{"compound": "BiCoO₆SbSr", "space_group": "R3, #146", "method": "r2SCAN+U", "largest atomic moment [μB]": 2.62, "magnetisation [T]": 0.00, "lead of parallel spins over the best other order [meV per magnetic atom]": -6.9}
{"compound": "La₂O₅Pt", "space_group": "P2₁, #4", "method": "DFT-r2SCAN", "calculated band gap [eV]": 1.31}
{"compound": "NiO₄Sc₂", "space_group": "P2₁/c, #14", "method": "r2SCAN+U", "magnetic moment [μB/atom]": 0.00}
{"compound": "AgP₃Ru₂", "space_group": "Pm, #6", "method": "r2SCAN+rVV10", "formation energy [eV/atom]": -0.51}
{"compound": "CoNi₂Sb₄Ti", "space_group": "P3m1, #156", "method": "PET-MAD, harmonic, on a structure that the potential relaxed and DFT didn't", "lowest optical phonon at Γ (negative if imaginary) by a learned potential [cm⁻¹]": 6, "highest phonon at Γ without the LO shift by a learned potential [cm⁻¹]": 318, "lowest phonon among the waves that double the cell (negative if imaginary) by a learned potential [cm⁻¹]": 3, "most imaginary phonon (negative, or 0 if there is none) by a learned potential [cm⁻¹]": 0, "top of the phonon spectrum by a learned potential [cm⁻¹]": 318, "mean phonon frequency by a learned potential [cm⁻¹]": 163}
{"compound": "gamma′-Fe₄N", "space_group": "Pm-3m, #221", "measured": "formation enthalpy -10.9 kJ/mol (298 K)", "method": "DFT-r2SCAN", "formation energy [eV/atom]": -0.06}
{"compound": "Hf₃Te₅", "space_group": "P-1, #2", "method": "r2SCAN+rVV10", "density [g/cm³]": 8.50, "energy above competing phases [meV/atom]": -3, "cohesive energy [eV/atom]": 5.02, "states at Fermi level [per eV per atom]": 0.37}
{"compound": "AsMn₂", "space_group": "P4/nmm, #129", "measured": "ordered moment 3.7 μB (tetragonal, powder, for Mn, Mn(I) site, neutron diffraction)", "method": "r2SCAN+rVV10", "remark": "the magnetic order is undecided", "largest atomic moment [μB]": 3.94, "magnetisation [T]": 0.25, "size of the spin polarisation at Fermi level [%]": 69, "lead of parallel spins over the best other order [meV per magnetic atom]": -119.9}
{"compound": "CdMn₂O₆W", "space_group": "P-1, #2", "method": "r2SCAN+U+rVV10", "bulk modulus [GPa]": 131}
{"compound": "Ag₆Cu₂F₃₂K₅Tb", "space_group": "P2, #3", "method": "DFT-HSE06", "formation energy [eV/atom]": -1.85}
{"compound": "hexagonal CoSe", "measured": "volume 15.12 Å³/atom (diffraction)", "method": "DFT-r2SCAN", "volume [Å³/atom]": 15.6}
{"compound": "BHf₂LiO₆", "space_group": "Pc, #7", "method": "DFT-r2SCAN", "magnetic moment [μB/atom]": 0.00}
{"compound": "OS₄SnSr₃", "space_group": "R3c, #161", "method": "DFT-r2SCAN", "magnetic moment [μB/atom]": 0.00}
{"compound": "AgAuSe", "space_group": "Cmme", "method": "DFT-r2SCAN", "density [g/cm³]": 9.30, "cohesive energy [eV/atom]": 3.00, "states at Fermi level [per eV per atom]": 0.042}
{"compound": "C₄Sc₃V", "space_group": "Immm, #71", "system": "double counting: fixed, bands: pbesol, kelvin: 600", "method": "PBEsol+DMFT at 600 K with a fixed double counting, paramagnetic", "paramagnet's gap by DMFT [eV]": 0.0, "mass enhancement by DMFT": 1.24, "electronic heat capacity coefficient γ by DMFT, per formula unit [mJ/(mol K²)]": 10.9, "paramagnet's largest lasting local moment along one axis by DMFT [μB]": 0.47, "largest instantaneous local moment along one axis by DMFT [μB]": 1.88}
{"compound": "NaSe₂Ti", "space_group": "R-3m, #166", "system": "u: 3.8, j: 0.53, bands: r2scan, kelvin: 760", "method": "r2SCAN+DMFT on the frontier bands at 760 K with U = 3.8 eV and J = 0.53 eV", "instantaneous local moment along one axis by DMFT on the frontier bands [μB]": 1}